tetragonal TlAgTe2 (space group I-4m2, tetragonal) was studied in LAK, where its a-axis lattice constant equals 3.697 Å and its unit-cell edge length c equals 19.277 Å. In experiments on it, a = 3.92, c = 15.22 Å (298 K).
phenacite-type Zn2GeO4 was studied in PBE, where its a-axis lattice constant equals 14.454 Å. When Zn2GeO4 (R-3) is measured, a = 14.22, c = 9.48 Å.
iodargyrite (AgI) was studied in r²SCAN, where its a-axis lattice constant equals 4.651 Å and its unit-cell edge length c equals 7.596 Å. In experiments on it, a = 4.58, c = 7.494 Å (wurtzite, 298 K).
Within r2SCANh, cubic RuSe2 (space group Pa-3, cubic) is found to have an a-axis lattice constant of 5.950 Å. In the lab, RuSe2 (Pa-3) shows a = 5.92 Å (C2 (pyrite type)).
Within r²SCAN, paramelaconite (Cu4O3) is found to have an a-axis lattice constant of 5.797 Å and a unit-cell edge length c of 9.851 Å. When Cu4O3 (I41/amd) is measured, a = 5.837, c = 9.932 Å.
Within B3LYP, hexagonal Cr2GaC (space group P63/mmc, hexagonal) is found to have an a-axis lattice constant of 3.013 Å and a unit-cell edge length c of 12.734 Å. In experiments on Cr2GaC (P63/mmc), a = 2.884, c = 12.605 Å (powder XRD).
Within BLYP, Pr3Ga3Ge2O10S3 (space group P-62c) is found to have an a-axis lattice constant of 10.357 Å and a unit-cell edge length c of 7.554 Å.
AlH3 (space group R-3c) was studied in optB86b-vdW, where its a-axis lattice constant equals 4.416 Å and its unit-cell edge length c equals 11.836 Å. As measured, it has a = 4.449, c = 11.804 Å (powder).
Within MS2, orthorhombic TmAu3 (space group Pmmn, orthorhombic) is found to have an a-axis lattice constant of 4.924 Å, a unit cell dimension b of 5.941 Å and a unit-cell edge length c of 5.065 Å. Experimentally, TmAu3 (Pmmn) has a = 5.068, b = 6.03, c = 4.93 Å (diffraction, on the paper's own axes).
orthorhombic LiFePO4 (space group Pnma, orthorhombic) was studied in rev-vdW-DF2, where its a-axis lattice constant equals 10.286 Å, its unit cell dimension b equals 6.002 Å and its unit-cell edge length c equals 4.693 Å. In experiments on LiFePO4 (Pnma), a = 10.343, b = 6.018, c = 4.701 Å (olivine (triphylite), 300 K, Pnma setting, powder XRD, on the paper's own axes).
monoclinic Pb2O3 (space group P21/c, monoclinic) was studied in PBE, where its a-axis lattice constant equals 7.703 Å, its unit cell dimension b equals 5.768 Å, its unit-cell edge length c equals 7.975 Å and its beta equals 112.69 deg.
Within r²SCAN, CsCl-type HfRh is found to have an a-axis lattice constant of 3.251 Å. In experiments on HfRh (Pm-3m), a = 3.227 Å (experimental value quoted from Pearson's Handbook).